According to r2SCAN, SrRu2Ge2 [I4/mmm] has a bulk resistivity at room temperature of 28.0 uOhm cm.
At the r2SCAN level, Sr2SnO4 [Cmce] (-1% biaxial strain in the (100) plane) shows an average volume per atom of 14.7 Å³ per atom.
At the r2SCAN+D3(BJ) level, Te2Se [P63mc] (external pressure of 3 GPa) (remark: without LO-TO splitting) shows a highest Γ-point phonon frequency of 211 cm⁻¹.
At the LAK level, epsilon-Ag3Sn [Pmmn] (+1% biaxial strain in the (001) plane) shows a D(E) averaged from about 0.2 eV below to about 0.2 eV above EF of 0.237 states/eV per atom.
At the r2SCAN level, WZ InP (+1% strain applied along the [1-100] axis) shows a strain energy Es of 0.751 meV/atom and a σ_uniaxial (tensile > 0) of 0.954 GPa.
At the optB86b-vdW level, AuNi2Si [I4/mcm] shows a formation enthalpy of -0.23 eV per atom.
At the PBEsol level, AuSb [Cmcm] shows a computed electronic band gap of 0.00 eV.
At the MACE-MPA-0 (machine-learned potential) level, Ca4AsSbO [I4mm] shows a Hill-averaged shear modulus GH of 32.01 GPa, a modulus of elasticity (Hill average) of 77.74 GPa, a C11 of 95.15 GPa, a C12 of 28.37 GPa, a C13 of 22.56 GPa and a C33 of 74.64 GPa.
At the r2SCAN+rVV10 level, Ge3S5Se [Cm] shows a formation enthalpy of -0.32 eV per atom.
According to PET-OMat-S (machine-learned potential), Heusler Zr2TiAl has a lowest zone-center optical phonon frequency (negative if imaginary) of 146.6 cm⁻¹.
According to HSE03, Pb2SiGe3 [P3m1] (remark: without LO-TO splitting) has a highest Γ-point phonon frequency of 320 cm⁻¹.
At the HSE12 level, Ba2NiGe [R3m] shows a computed electronic band gap of 0.00 eV.
In the lab, LiTaO3 (R3c) shows a volume of 10.56 Å³/atom (diffraction). According to optPBE-vdW, LiNbO3-type LiTaO3 has an average volume per atom of 10.8 Å³ per atom.
At the PET-OMat-S (machine-learned potential) level, Ta2MoRh [P4/mmm] (remark: without LO-TO splitting) shows a highest Γ-point phonon frequency of 241 cm⁻¹.
At the MVS level, GaAl2P2Sb [Imm2] shows an electron effective mass of 0.28 m0.
According to PBEsol, Ba2CdH6 [P-3m1] has a lowest zone-center optical phonon frequency (negative if imaginary) of 82.83 cm⁻¹.